formula & space group & system & functional & remark & highest zone-center phonon [cm⁻¹] & lab value \\
\hline
VSi2 & Cmcm & on the lattice of TiSi2 & HSEsol & without LO-TO splitting & 415 & - \\
ordered BaTe$_{0.25}$Se$_{0.75}$ & R$\bar{3}$m & - & r²SCAN+D4 & without LO-TO splitting & 159 & - \\
ordered In$_{0.6}$Al$_{0.4}$Sb$_{0.4}$As$_{0.6}$ & R3m & - & PET-MAD-S 1.6 (machine-learned potential) & without LO-TO splitting & 357 & - \\
ordered MnGeS$_{0.5}$Te$_{1.5}$ & R3m & - & MACE-MPA-0 (machine-learned potential) & not the ground state; without LO-TO splitting & 175 & - \\
hexagonal MoTe$_{2}$ & - & - & r²SCAN+rVV10 & without LO-TO splitting & 292 & highest zone-centre phonon = 290 cm⁻¹ (micro-Raman) \\
ordered Cs$_{0.5}$Rb$_{0.5}$LaO$_{2}$ & P$\bar{6}$m2 & +3% biaxial strain in the (0001) plane, other dimensions held & PBEsol & without LO-TO splitting & 397 & - \\
ordered In$_{0.25}$Ga$_{0.75}$As$_{0.25}$Sb$_{0.75}$ & Cm & at 1.5 GPa & PET-MAD-S 1.6 (machine-learned potential) & without LO-TO splitting & 180 & - \\
LiMgPtSn & F$\bar{4}$3m & - & PET-OMAD-S (machine-learned potential) & without LO-TO splitting & 340 & - \\
VIrGe & F$\bar{4}$3m & - & r2SCAN & without LO-TO splitting & 235 & - \\
PtPd$_{2}$Cu & P4/mmm & - & PBEsol & without LO-TO splitting & 235 & - \\
SrPbF$_{6}$ & R$\bar{3}$ & - & r2SCAN & without LO-TO splitting & 546 & - \\
Ti$_{2}$MoAl & P4$_{2}$/mmc & - & HSE06 & without LO-TO splitting & 334 & - \\
PdSe$_{2}$Br$_{6}$ & P$\bar{1}$ & at 3 GPa & HSE06+D3 & doubtful: it relaxed to a cell whose proportions differ from the given one's by over 8%; without LO-TO splitting & 303 & - \\
Mg$_{2}$NiAu$_{3}$ & R$\bar{3}$m & - & optB88-vdW & without LO-TO splitting & 288 & - \\
ordered Cd$_{0.8}$Hg$_{0.2}$Te & Imm2 & - & PBEsol & without LO-TO splitting & 154 & - \\
Al$_{4}$BP$_{5}$ & I$\bar{4}$m2 & - & PBEsol & without LO-TO splitting & 620 & - \\